Simulation summary

Q: What does PET-OMat-S+D3(BJ) (machine-learned potential) give for In₃Al₃PAs₅ (P3m1, No. 156)?
A: The C44 is 27.04 GPa, the polycrystalline Poisson's ratio ν (Hill average) is 0.292, the theoretical Vickers hardness (Hv, empirical model) is 4.638 GPa, the polycrystalline longitudinal sound velocity is 4.771 km/s, the vt (polycrystal) is 2.587 km/s and the Debye temperature from elastic constants is 293.7 K.

Q: What does SevenNet-l3i5 (machine-learned potential) give for WHfCN (P4/mmm)?
A: The C44 is 48.45 GPa, the polycrystalline Poisson's ratio ν (Hill average) is 0.353, the polycrystalline longitudinal sound velocity is 5.263 km/s, the vt (polycrystal) is 2.506 km/s and the Debye temperature from elastic constants is 372.7 K.

Task: estimate the MACE-MPA-0 (machine-learned potential) result for Ti4FeIr2Co (R-3m).
Answer: C44 52.36 GPa

Task: estimate the SevenNet-l3i5 (machine-learned potential) result for Ga₂AlAs₃ (gallium aluminum arsenide) (I-4m2, No. 119).
Answer: C44 37.55 GPa, polycrystalline Poisson's ratio ν (Hill average) 0.293, theoretical Vickers hardness (Hv, empirical model) 4.457 GPa, polycrystalline longitudinal sound velocity 4.712 km/s, vt (polycrystal) 2.548 km/s and Debye temperature from elastic constants 294.3 K

Q: What does PET-OMAD-S (machine-learned potential) give for Ga3As2Sb (I-4m2)?
A: The C44 is 44.32 GPa, the polycrystalline Poisson's ratio ν (Hill average) is 0.253, the theoretical Vickers hardness (Hv, empirical model) is 5.116 GPa, the polycrystalline longitudinal sound velocity is 4.347 km/s, the vt (polycrystal) is 2.501 km/s and the Debye temperature from elastic constants is 284.5 K.

Q: What does MACE-MPA-0 (machine-learned potential) give for Sc₂LuAlO₆ (scandium lutetium aluminum oxide) (P-6m2, No. 187)?
A: The C44 is 88.58 GPa, the polycrystalline Poisson's ratio ν (Hill average) is 0.321, the polycrystalline longitudinal sound velocity is 6.828 km/s, the vt (polycrystal) is 3.508 km/s and the Debye temperature from elastic constants is 508.6 K.

Q: What does PET-MAD-S 1.6 (machine-learned potential) give for MoSiC₂ (P3m1, No. 156)?
A: The C44 is 48.28 GPa.

Q: What does DFT (PBE) give for Hg₃S₂Te (P3m1, No. 156)?
A: The C44 is 11.41 GPa, the polycrystalline Poisson's ratio ν (Hill average) is 0.358, the polycrystalline longitudinal sound velocity is 2.865 km/s, the vt (polycrystal) is 1.346 km/s and the Debye temperature from elastic constants is 145.1 K.

Task: estimate the DFT (PBE) result for intermetallic Mg₃Bi (Pm-3m, No. 221).
Answer: C44 17.10 GPa, polycrystalline Poisson's ratio ν (Hill average) 0.350, polycrystalline longitudinal sound velocity 3.481 km/s, vt (polycrystal) 1.672 km/s and Debye temperature from elastic constants 192.8 K

Q: What does TPSS give for Al (Fm-3m)?
A: The C44 is 39.16 GPa, the polycrystalline Poisson's ratio ν (Hill average) is 0.324, the polycrystalline longitudinal sound velocity is 6.920 km/s, the vt (polycrystal) is 3.529 km/s and the Debye temperature from elastic constants is 466.0 K.
In the lab, Al (Fm-3m) shows a C44 of 28 GPa (fcc, single crystal, 298 K), a Poisson's ratio of 0.33 (cast), a longitudinal speed of sound of 6300 m/s (mean value), a transverse speed of sound of 3040 m/s (298 K, rolled) and a Debye temperature of 428 K (compiled low-temperature limit).

Task: estimate the PET-OMAD-S (machine-learned potential) result for wurtzite AlAs (P63mc) (on the lattice of GaAs).
Answer: C44 28.77 GPa, polycrystalline Poisson's ratio ν (Hill average) 0.292, polycrystalline longitudinal sound velocity 5.653 km/s, vt (polycrystal) 3.063 km/s and Debye temperature from elastic constants 359.3 K
As measured, unstrained AlAs (F-43m) has a Poisson's ratio of 0.27 and a longitudinal speed of sound of 5.7 km/s (approximate, derived from GaAs/AlAs superlattice line frequencies with elastic model, along growth axis, Raman folded acoustic phonons). As measured, unstrained AlAs (sphalerite, F-43m) has a Debye temperature of 400 K.

Task: estimate the r2SCAN meta-GGA result for intermetallic TaRu₃ (Pm-3m, No. 221).
Answer: C44 181.0 GPa, polycrystalline Poisson's ratio ν (Hill average) 0.300, polycrystalline longitudinal sound velocity 5.860 km/s, vt (polycrystal) 3.133 km/s and Debye temperature from elastic constants 426.2 K

Task: estimate the GFN1-xTB (tight binding) result for Al2PAs (R3m).
Answer: C44 29.46 GPa, polycrystalline Poisson's ratio ν (Hill average) 0.290, theoretical Vickers hardness (Hv, empirical model) 5.070 GPa, polycrystalline longitudinal sound velocity 6.057 km/s, vt (polycrystal) 3.294 km/s and Debye temperature from elastic constants 393.8 K

Task: estimate the DFT (PBEsol) result for tungsten triselenide (Pm-3m, No. 221).
Answer: C44 15.30 GPa, polycrystalline Poisson's ratio ν (Hill average) 0.333, polycrystalline longitudinal sound velocity 4.591 km/s, vt (polycrystal) 2.299 km/s and Debye temperature from elastic constants 249.2 K

Q: What does PET-OMat-S (machine-learned potential) give for Hf₂Sn₂PI (P4mm, No. 99)?
A: The C44 is 23.66 GPa.

Task: estimate the PET-OMat-S (machine-learned potential) result for Nb5P6 (P63/mcm).
Answer: C44 77.01 GPa